First-principles data

Compound & Space group & Case & Theory & Remark & Result & lab value \\
\hline
(111) Si surface & - & 12.6 Å layer with hydrogen surface passivation & HSE06@PBE & - & valence band maximum below the vacuum level 5.11 eV & - \\
MoSeTe & P6₃mc & 2D slab, 2L & DFT (LDA) & - & calculated band gap Eg 0.77 eV & - \\
InGaTe2 & R-3m & neutral Te-on-In antisite, 28-atom cell, from the pure elements & DFT (r2SCAN) & - & defect formation energy 1.09 eV & - \\
wurtzite CdS & P63mc & - & PBE+D3(BJ) & - & calculated direct gap Eg,dir 1.101 eV & band gap 2.4 eV (bulk) \\
TlGaSe₂ & I4/mcm & - & GW (G0W0@PBE) & - & calculated band gap Eg 0.98 eV & TlGaSe2 (C2/c): band gap 1.93 eV (indirect) \\
ordered CdSe₀.₅Te₀.₅ & P3m1 & Vac_{Se}×, 36 atoms per supercell & DFT (PBE) & - & mean outward displacement of first-shell atoms from the defect site -0.014 Å; largest displacement of a host atom 0.848 Å & - \\
ordered In₀.₇₅Al₀.₂₅N & P3m1 & Nᵢ×, 32-site supercell, all Δμ = 0 relative to the elemental phases & PET-OMat-S (machine-learned potential) & - & defect formation energy 2.37 eV & - \\
(11-20) AgAl surface & R-3m & 5.8 Å thick & EAM (force field) & - & surface energy σ 1.12 J/m2 & - \\
WGe₂ & I4/mmm & - & DFT (LDA) & - & density of electronic states g(E) within roughly 0.2 eV on either side of the Fermi level 0.316 states/eV per atom; mean Fermi speed 4.619 10⁵ m/s & - \\
TaNbCN & P3m1 & - & DFT (PBE) & - & lattice constant a 3.006 Å; cell length c 5.749 Å & - \\
InGaAlAs₃ & Pmm2 & - & PBE+D3 & - & calculated widest DOS gap near the Fermi level EF 0.550 eV; calculated E_LUMO − E_HOMO 0.550 eV & - \\
(001) Mg₂ZnO₃ surface & Immm & 9.1 Å thick & HSE06@PBE & - & calculated band gap Eg 2.98 eV & - \\
ordered Al₀.₆Ga₀.₄N & R-3m & - & DFT (PBEsol) & - & lattice constant a 2.911 Å; cell length c 35.70 Å & - \\
SeS₂ & C2 & - & PBE+D4 & - & harmonic mean of the directional hole effective masses 0.399 m_0 & - \\
(101) CoNiSi₄ surface & P4/mmm & 12.3 Å thick & DFT (PBEsol) & - & density of electronic states g(E) within roughly 0.2 eV on either side of the Fermi level 0.260 states/eV per atom & - \\
Sc2O3 & R-3c & (0001) surface, 7.1 Å film & DFT (PBEsol) & - & electron affinity 3.56 eV & - \\
Re₃S₄Cl & P-1 & 2D slab, 2L & PBE+D3(BJ) & - & calculated band gap Eg 1.37 eV & - \\
ordered GaP₀.₁₂₅As₀.₇₅Sb₀.₁₂₅ & Pmm2 & P_{Ga}× (next to 3 As and 1 P), 32 atoms per supercell & DFT (PBEsol) & - & mean outward displacement of first-shell atoms from the defect site 0.050 Å; largest displacement of a host atom 0.179 Å & - \\
TiAl & C2/m & - & DFT (r2SCAN) & - & density of electronic states g(E) within roughly 0.4 eV on either side of the Fermi level 0.606 states/eV per atom & - \\
WMo2S6 & Cm & sheet, 1 layer & PBE+D3(BJ) & - & electron affinity 4.09 eV & - \\
(010) ordered In₀.₅Ga₀.₅As₀.₅P₀.₅ surface & Pmc2₁ & 7.2 Å thick & PW91 & - & electron affinity 3.85 eV & - \\
FeSb₂ & Pnnm & - & DFT (PBEsol) & - & V/N 19.3 Å³/atom & volume 20.32 Å³/atom (diffraction) \\
ZrWC₂ & P-6m2 & - & DFT (PBEsol) & - & V/N 11.5 Å³/atom & - \\
(11-20) Cd₂ZnS₂Se surface & P3m1 & 8.3 Å thick & DFT (LDA) & doubtful: it includes the strain energy of another functional's geometry & surface energy σ 0.48 J/m2 & - \\
karrooite (MgTi₂O₅) & Cmcm & (001) slab, 5.0 Å thick & WC & - & valence band maximum below the vacuum level 5.80 eV & - \\
GaBi & - & (110) film, about 11 Å thick & DFT (r2SCAN) & - & electron affinity 4.05 eV & - \\
(11-20) GaAl₃N₃P surface & P3m1 & 6.6 Å thick & DFT (PBE) & - & valence band maximum below the vacuum level 4.97 eV & - \\
TiMo₃N₄ & P-6m2 & Vac_{Ti}×, (0001)-oriented, in-plane biaxial strain of +1.5%, supercell size 32 atoms & DFT (PBE) & - & density of electronic states g(E) within roughly 0.4 eV on either side of the Fermi level 0.426 states/eV per atom & - \\
ordered InAl₀.₅Ga₀.₅O₃ & R3 & - & DFT (LDA) & - & calculated widest DOS gap near the Fermi level EF 1.835 eV; calculated E_LUMO − E_HOMO 1.835 eV & - \\
(11-20) ordered Mg₀.₅Zn₀.₅O surface & R3m & 4.9 Å thick & HSE06@PBE & - & electron affinity 3.18 eV & - \\
C15 MgZn₂ & Fd-3m & - & DFT (LDA) & doubtful & density of electronic states g(E) within roughly 0.4 eV on either side of the Fermi level 0.227 states/eV per atom & - \\
(001) FeCo₂ surface & Cmcm & 10.2 Å thick & DFT (PBEsol) & - & density of electronic states g(E) within roughly 0.2 eV on either side of the Fermi level 1.075 states/eV per atom; spin polarisation in the vicinity of the Fermi level -56.14 %; largest local magnetic moment (spin contribution) 2.671 Bohr magnetons & - \\